r2SCAN+rVV10 predicts that CdMgZn3S2Te3 (Cm) has an E_f of -0.81 eV atom⁻¹.
PBEsol predicts that cubic Mg₃CuO₄ (Pm3̄m, no. 221) has an average volume per atom of 9.2 Å³/atom.
r2SCAN gives tetragonal NiRh₂Ga₃ (P4/mmm, no. 123) an ab-plane electron-phonon resistivity at 300 K of 22.36 micro-ohm cm, a phonon-limited electrical resistivity ρc at 300 K of 29.64 micro-ohm cm, an electron-phonon coupling strength λ of 0.529 and a conduction-electron mean free path at 300 K of 8.529 nm.
PBEsol predicts that Y2PtNi (P4/mmm) has a calculated bandgap of 0.00 eV.
LDA gives tetragonal Sr₂IrZnC (P4/mmm, no. 123) (remark: doubtful: it includes the strain energy of another functional's geometry) an E_f of -0.13 eV atom⁻¹.
In the lab, ZnIn2Te4 (I-4) shows a smallest direct gap of 1.87 eV (reflectivity). LDA+U predicts that rhombohedral zinc indium telluride (R3m, no. 160) has a calculated smallest valence-to-conduction band gap at the same k-point of 0.332 eV.
r2SCAN predicts that monoclinic RbKCaSnO₄ (P2/m, no. 10) (biaxial ε∥ = +3%, (001) plane) (remark: without LO-TO splitting) has a highest phonon wavenumber at q = 0 (without LO–TO splitting) of 514 cm⁻¹.
HISS predicts that triclinic ordered GaInTe₀.₅S₁.₅Se (P1, no. 1) (remark: doubtful) has a hole eff. mass (directional harmonic avg.) of 0.612 m_0.
rev-vdW-DF2 gives monoclinic AgBSe₂ (C2/m, no. 12) a DOS near EF (about ±0.2 eV) of 0.303 states/eV per atom.
r2SCAN predicts that monoclinic MnCo₃Ga₂ (P2/m, no. 10) has a DOS near EF (about ±0.4 eV) of 0.672 states/eV per atom, a spin polarisation of the electronic states near the Fermi level of -6.35 % and a largest local magnetic moment (spin contribution) of 3.362 μ_B.
vdW-DF-C09 gives tetragonal Sc₂TiN₃ (I4/mmm, no. 139) a DOS near EF (about ±0.2 eV) of 0.221 states/eV per atom.
PET-OMat-S+D3(BJ) (machine-learned potential) gives trigonal Zr₃SSe₅ (P3m1, no. 156) (biaxial ε∥ = -1%, (0001) plane) an energy relative to the unstrained structure of 1.993 meV atom⁻¹ and an average in-plane stress (σxx + σyy)/2 (tensile > 0) of -1.356 GPa.
PBEsol predicts that SrAg4P2 (R-3m) has a bulk modulus of 78 GPa.
LAK gives rhombohedral ZnCAs₂ (R3̄m, no. 166) an average volume per atom of 22.6 Å³/atom.
As measured, unstrained AlN (P63mc) has a volume of 10.43 Å³/atom (diffraction). AM05 gives B1 aluminium nitride (biaxial ε∥ = -2.4%, (001) plane) an average volume per atom of 8.0 Å³/atom.
SOGGA gives rhombohedral diyttrium triselenide (R3̄c, no. 167) a static relative permittivity of 17.6.